Computed values

## Mo5Si3 in P63/mcm
PBEsol results
calculated energy gap: 0.00 eV
experimental value: Mo5Si3 (I4/mcm): band gap = 0 eV (metallic, no gap)

## SrPbTe2 in R-3m
PBE results
E_form: -1.06 eV per atom

## Cu3NbSe3S in R3m
PBEsol results
directionally averaged hole effective mass (harmonic mean): 0.569 m_e

## Y3Pt2Ga9 in Immm, biaxially strained by -0.5% in the (100) plane
PBE results
first-shell Pt bond distance (max.): 2.646 Å
perpendicular strain ε⊥ along the (100) normal: 0.363 %

## Y5Ni19B6 in P6/mmm
PBE results
max. atomic spin moment ms: 0.000 Bohr magnetons

## InMo3 in Fm-3m
PBEsol results
average DOS within approximately ±0.2 eV of the Fermi level: 0.809 states/eV per atom
Fermi velocity averaged over the Fermi surface: 3.830 10⁵ m/s
G_Hill: 40.98 GPa
polycrystalline Young's modulus (Hill): 115.8 GPa
C11: 237.2 GPa
C12: 214.0 GPa

## K2LiTe3 in Cmcm
PET-OMat-S (machine-learned potential) results
atomic volume: 36.5 A^3/atom

## low quartz (SiO2), (0001) in-plane biaxial strain of +2.4%, no out-of-plane cell relaxation
PBE results
E(ε) − E(0): 2.921 meV per atom
average of the two in-plane principal stresses (tension taken as positive): 1.765 GPa

## CoCu in Pm-3m
EAM (force field) results
total energy with respect to the Cmmm structure: 17.56 meV per atom

## Rb2Sn2H5Br in P4/mmm, P = 4 GPa
PET-OMAD-S (machine-learned potential) results
atomic volume: 18.2 A^3/atom

## CaMg in Imma
PBE+D3(BJ) results
average DOS within approximately ±0.4 eV of the Fermi level: 0.842 states/eV per atom
energy relative to the ordered R-3m structure: -48.95 meV per atom

## InGaAl2Sb4 in Pmm2, at 4 GPa
PBE results
me*: 0.14 m_e

## RhCo11 in Pmm2
PBEsol results
remark: doubtful
average DOS within approximately ±0.4 eV of the Fermi level: 1.061 states/eV per atom

## Be4SeS3 in P-43m
PBEsol results
lowest zone-center optical phonon frequency (negative if imaginary): 176.5 cm^-1
orientationally averaged electronic relative permittivity εr,∞: 5.589
static refractive index n(0) averaged over directions: 2.364
signed birefringence (nε − nω): 0.000

## NbN in P63mc
revPBE results
average DOS within approximately ±0.2 eV of the Fermi level: 0.294 states/eV per atom
Fermi velocity averaged over the Fermi surface: 3.310 10⁵ m/s

## Li2AgBi in F-43m, +1.5% uniaxial strain parallel to [001]
PBEsol results
atomic volume: 19.0 A^3/atom
experimental value: unstrained Li2AgBi (F-43m): volume = 19.10 Å³/atom (diffraction)

## ScTaN2 in P63/mmc, strained +0.75% in shear between [11-20] and [0001]
PBEsol results
calculated energy gap: 0.00 eV

## HfSiO4 in P21, biaxially strained by -3% in the (001) plane
PBEsol results
calculated energy gap: 4.80 eV
experimental value: unstrained HfSiO4 (amorphous): band gap = 6.0 eV

## In2GaAlO6 in Cm, -1% biaxial strain in the (001) plane
PBE0@PBE results
calculated minimum direct band gap: 3.896 eV

## KLaO2 in R-3m, biaxially strained by +1.2% in the (10-10) plane
LDA results
directionally averaged hole effective mass (harmonic mean): 1.534 m_e
E(ε) − E(0): 2.095 meV per atom
average of the two in-plane principal stresses (tension taken as positive): 1.705 GPa

## AgCuAl2 in P-6m2, (0001) in-plane biaxial strain of -1.5%, no out-of-plane cell relaxation
PBEsol results
average nearest-neighbour interatomic distance: 2.595 Å
smallest first-neighbour distance of silver: 2.765 Å
first-shell Ag bond distance (max.): 2.807 Å

## Ta3AlC2 in P63/mmc, -1% biaxial strain in the (0001) plane
PBE results
average DOS within approximately ±0.4 eV of the Fermi level: 0.171 states/eV per atom

## VNiGe2Si2 in F222
PBE results
average DOS within approximately ±0.2 eV of the Fermi level: 0.824 states/eV per atom

## Ge2SiN4 in P21/m
MACE-MPA-0 (machine-learned potential) results
atomic volume: 11.9 A^3/atom